- BiF3 (space group Pnma): HSE06@PBE calculated minimum direct band gap 6.736 eV
- Al₂GaSb₃, (112̄0) thin film, film thickness ~9 Å, {110}-oriented with respect to the parent cubic axes, Bi in place of the outermost Sb: DFT (PBE) calculated minimum direct band gap 1.019 eV
- hafnium titanate (HfTiO₄) (space group No. 31), (100) face, film 7.8 angstroms in thickness: DFT (PBE) calculated minimum direct band gap 3.885 eV
- boron thiophosphate (BPS₄) (space group No. 82), (100) face, film 5.3 angstroms in thickness: PBE0@PBE calculated minimum direct band gap 4.234 eV [experiment: bulk BPS4 (alloy, Ibam): band gap = 3.3 eV (UV-vis-NIR spectroscopy)]
- bismuth triiodide (BiI₃) (space group No. 162): HSE06 hybrid DFT calculated minimum direct band gap 2.824 eV [experiment: BiI3 (R-3): smallest direct gap = 1.96 eV (single crystal, spectroscopic ellipsometry)]
- BiGe₂SbTe₅ (space group No. 8): HSE06 hybrid DFT (remark: doubtful: the cell's symmetry or starting geometry may have kept it from a lower structure) calculated minimum direct band gap 0.381 eV
- zinc-blende mercury telluride(110) surface, film 13.8 angstroms in thickness: HSE06 hybrid DFT calculated minimum direct band gap 0.870 eV [experiment: bulk HgTe (zincblende, F-43m): band gap = 0.0 eV (298 K, zero-gap, direct)]
- Al₃InN₄ (space group No. 156): r²SCAN+D4 calculated minimum direct band gap 1.831 eV
- AuCuLi₄Sb₂(112̄0) surface (space group No. 160), film 4.5 angstroms in thickness: DFT-LDA calculated minimum direct band gap 0.389 eV
- WMoO4 (space group Cm), sheet, 5 layers: PBE+D3(BJ) calculated minimum direct band gap 1.418 eV
- zinc-blende indium bismuthide(110) surface, film 11.8 angstroms in thickness: optB88-vdW (remark: doubtful: the gap is so narrow that the bands may be crossed or inverted) calculated minimum direct band gap 0.020 eV
- Na4OBr2 (space group I4/mmm), (001) surface, 21.8 Å film: HSE06@PBE calculated minimum direct band gap 3.765 eV